Mg3BN3 in P63/mmc, Nb substituting for Mg (3-fold site), 1 in 24 / OFR2 (remark: doubtful: the moment doesn't fit the electron count, so bands are partly filled on this k-mesh) / total spin magnetic moment of the cell: 2 Bohr magnetons / maximum local spin moment: 1.153 Bohr magnetons
Mg₃Zn₂CdSe₃Te₃ in Cm / GGA-PBEsol / cell volume per atom: 28.2 Å³/atom
Sc3AgZn8 in P3m1 / LDA (remark: doubtful: it includes the strain energy of another functional's geometry) / E_mix (ref. ScZn₂ and AgZn₂, both P63/mmc): -37.91 meV atom⁻¹
Sc6NiGa5 in Cmmm, (010) surface, 20.8 Å film / BEEF-vdW / DOS within ~0.2 eV of E_F: 0.742 states/eV per atom
In3GaP2Sb2 in R3m / r²SCAN / cell volume per atom: 28.7 Å³/atom
CoCu₃Sn₆ in P2₁/c, (001) slab, 9.1 Å thick / LDA (remark: doubtful: it includes the strain energy of another functional's geometry) / surface energy per unit area: 1.11 J m⁻²
diindium pentatelluride(II) in C2/c, 2D sheet, 1L / r2SCAN+D3(BJ) (remark: doubtful: the cells may differ in a second way, such as a distortion that only some of them made, so their differences needn't come from the stated change) / m_e*: 0.39 m_e
D019 Ti₃In in P6₃/mmc, (10-10) slab, 5.1 Å thick / HSE / DOS within ~0.2 eV of E_F: 0.656 states/eV per atom
Mo₄GaGeC₂ in P-6m2 / HSE / calculated energy gap: 0.00 eV
ordered Ta₀.₈₇₅Nb₀.₁₂₅C in R-3m, chlorine substituting for carbon (site 1 of 4), 12.5% Cl doping / PBEsol+DMFT / largest long-lived d-shell local moment in the paramagnetic state: 0.000 Bohr magnetons / largest instantaneous d-electron local moment: 1.665 Bohr magnetons
Pb8Se5Te3 in R-3m, Li substituting for Pb (site 2 of 4), 12.5% Li / HSE / calculated max. energy gap near E_F: 0.644 eV / calculated energy of the lowest unoccupied state relative to the highest occupied state: 0.000 eV
copper(II) tungstate in P2₁/c, (001) slab, 5.3 Å thick / N12 (remark: not the ground state) / calculated energy gap: 0.39 eV [measured: CuWO4 (P-1): optical gap = 2.3 eV (from a fit that assumes an indirect gap, at room temperature, by optical absorption, on a single crystal)]
K₂H₂AlOF₅ in Cmcm, zinc substituting for aluminum, on 1 of 4 sublattice sites / HSE / calculated max. energy gap near E_F: 6.627 eV / calculated energy of the lowest unoccupied state relative to the highest occupied state: 1.303 eV / total spin magnetic moment of the cell: 1 Bohr magnetons / maximum local spin moment: 0.311 Bohr magnetons
InSnI3 in Cmcm / DD-r2SCANH / calculated max. energy gap near E_F: 2.625 eV / calculated energy of the lowest unoccupied state relative to the highest occupied state: 2.625 eV
Zr₃In, (0001)-cut slab, approx. thickness 10 Å, Pb instead of the outermost In / r²SCAN / DOS within ~0.2 eV of E_F: 1.189 states/eV per atom
LiSb₃O₈ in P2₁/c, chlorine substituting for oxygen (site 3 of 4), 6.25% Cl doping / SCAN / calculated max. energy gap near E_F: 1.142 eV / calculated energy of the lowest unoccupied state relative to the highest occupied state: 0.000 eV
Al5P4As in Cm, (010) surface, 5.8 Å film / HSE / mean nearest-neighbor separation: 2.347 Å / slab thickness between the outermost nuclei: 4.446 Å / separation of the closest pair of atoms: 2.315 Å
ScZrCu₄Ga₂ in P-6m2 / SOGGA / DOS within ~0.4 eV of E_F: 0.457 states/eV per atom
Nb₂TiC₃ in C2/m, neutral vacant niobium site (site 3 of 3), 36-atom cell, μ_i = μ_i(pure element) / optB88-vdW (remark: doubtful: it includes the strain energy of another functional's geometry) / E_f: 5.36 eV
CaIrGaAl in R3m / AM05 / DOS within ~0.4 eV of E_F: 0.421 states/eV per atom
Nb₃MoCN₂ in Immm, (100) slab, 8.7 Å thick / HISS / WF: 3.16 eV
HfTi2Al4 in I4/mmm, In substituting for Al, 1 in 16 / MS2 / DOS within ~0.4 eV of E_F: 0.704 states/eV per atom
silver nickelate in C2/c, (001) slab, 9.9 Å thick / HSE12 / net magnetization: 0.25 μB per atom
ZrMoSi in Pnma, (100) slab, 13.9 Å thick / HSE / DOS within ~0.2 eV of E_F: 0.409 states/eV per atom
SnSi₂Ge₃ in Pm, neutral vacant tin site (site 1 of 2), 24-atom cell, μ_i = μ_i(pure element) / HSE (remark: doubtful: it includes the strain energy of another functional's geometry) / E_f: 2.89 eV
Ir5Pd in P-3m1, (10-10) surface, 7.0 Å film / r²SCAN / surface energy per unit area: 2.77 J m⁻²
Pd3Te2 in Ibam, (010) surface, 16.4 Å film / HSE / WF: 4.75 eV
Th2NBiO in I-4m2 / MACE-MPA-0 (machine-learned potential) / K_0: 91 GPa
FeRh₂Ge, (100)-cut slab, approximately 8 Å thick, indexed in the ordered unit cell, with Ru on the outermost Fe sites / HSE (remark: doubtful) / WF: 4.64 eV
InGaS₃ in P6₁, selenium substituting for sulfur (site 2 of 3), on 1 of 18 sublattice sites / HSE / substitution energy: 0.14 eV
Ru3Ir2Ni in P3m1, (11-20) surface, 6.7 Å film / r²SCAN / surface energy per unit area: 3.26 J m⁻²
Y₂FeC₂ in C2/m, (001) slab, 16.9 Å thick / HSE (remark: doubtful) / WF: 2.26 eV